DFT results

La2PNSe4 (P2_1, No. 4) | r2SCAN+rVV10 | volume 23.4 Å³/atom
LiMn8N12 (P-6m2, No. 187) | DFT (r2SCAN) | volume 11.7 Å³/atom
Nb6Si (Pmmn, No. 59), no spin | DFT (r2SCAN) | volume 18.0 Å³/atom
CoGaSe3 (Pmc2_1, No. 26) | r2SCAN+rVV10 | volume 21.3 Å³/atom
FeTiSnO6 (P21) | r2SCAN+U+rVV10 | volume 11.4 Å³/atom
NbWS4 (P-6m2) | DFT (r2SCAN) | volume 19.8 Å³/atom
Li5NiN2 (P6/mmm, No. 191) | DFT (r2SCAN) | volume 10.8 Å³/atom
α-Fe2O3 (R-3c) | hybrid DFT (HSE06) | volume 10.0 Å³/atom; vs experiment: volume 10.09 Å³/atom (diffraction)
YBiCo2Se5 (Pm, No. 6) | r2SCAN+rVV10 | volume 24.1 Å³/atom
BaCu2O3 (I4_1/amd, No. 141) | hybrid DFT (HSE06) | volume 14.4 Å³/atom
HfAgSn2 (C2, No. 5), no spin | DFT (r2SCAN) | volume 21.2 Å³/atom
Cu2O(SeO3) (Cc, No. 9) | r2SCAN+U+rVV10 | volume 12.2 Å³/atom
Li2NiMn2AlO8 (C2/m, No. 12) | r2SCAN+U | volume 9.4 Å³/atom
NiSc2O5 (C2/c, No. 15) | r2SCAN+U | volume 10.7 Å³/atom
ThZr2Se3S3 (C2/m, No. 12) | r2SCAN+rVV10 | volume 25.2 Å³/atom
SrCa2O3 (P-3m1, No. 164) | DFT (r2SCAN) | volume 14.9 Å³/atom